{"compound": "Ga2Te2S3", "space_group": "C2/m", "method": "HSE06+D3(BJ)", "modulus of rigidity (Hill average) [GPa]": 16.61, "isotropic Young's modulus in the Voigt–Reuss–Hill (VRH) scheme [GPa]": 41.63, "ω_max(Γ) of the simulation cell [cm-1]": 348.1, "isotropic Poisson ratio (VRH)": 0.253}
{"compound": "Ga5PBi2Sb2", "space_group": "R3m", "method": "MACE-MPA-0 (machine-learned potential)", "remark": "without LO-TO splitting", "ω_max(Γ) [cm-1]": 326}
{"compound": "HgPbSe2", "space_group": "P3m1", "method": "MN12-SX", "calculated E_gap [eV]": 0.8}
{"compound": "SrAg2P4", "space_group": "I4/mmm", "method": "PET-MAD-S 1.6 (machine-learned potential)", "lowest optical-branch frequency at the BZ center (negative for an imaginary mode) [cm-1]": 25.59}
{"compound": "Al5P4Sb", "space_group": "Cm", "method": "MACE-MPA-0 (machine-learned potential)", "modulus of rigidity (Hill average) [GPa]": 40.23, "isotropic Young's modulus in the Voigt–Reuss–Hill (VRH) scheme [GPa]": 104.5, "isotropic Poisson ratio (VRH)": 0.299, "Vickers hardness predicted by an empirical model [GPa]": 6.075, "v_L (polycrystal) [km s⁻¹]": 7.018, "S-wave velocity of the polycrystalline material [km s⁻¹]": 3.756}
{"compound": "ZnMg4Se5", "space_group": "R3m", "method": "PET-OMat-S (machine-learned potential)", "enthalpy of formation [eV atom⁻¹]": -1.1}
{"compound": "ZnV2O6", "space_group": "Amm2", "system": "at 4 GPa", "method": "OFR2", "calculated E_gap [eV]": 1.6, "experimental value": "ZnV2O6 (C2/m) at ambient pressure: band gap = 2.09 eV (powder, diffuse reflectance)"}
{"compound": "TiCdBaSe4", "space_group": "P4/nbm", "method": "DFT-r2SCAN", "harmonic average of the effective mass of holes over crystal directions [mₑ]": 0.755}
{"compound": "RhIrW2", "space_group": "P4/mmm", "method": "WC", "average DOS within approximately ±0.2 eV of the Fermi level [states/eV per atom]": 0.482, "average Fermi velocity [10⁵ m/s]": 6.767}
{"compound": "FeW3", "space_group": "R-3m", "method": "DFT-PBEsol", "mean atomic volume [Å^3/atom]": 15}
{"compound": "TaGa", "space_group": "Cmcm", "method": "DFT-PBEsol", "remark": "without LO-TO splitting", "ω_max(Γ) [cm-1]": 302}
{"compound": "CsRb2InBr3Cl", "space_group": "Pm", "system": "-1.6% biaxial strain in the (001) plane", "method": "DFT-PBEsol", "strain energy [meV/atom]": 0.996, "mean in-plane stress σ_∥ (positive = tensile) [GPa]": -0.256}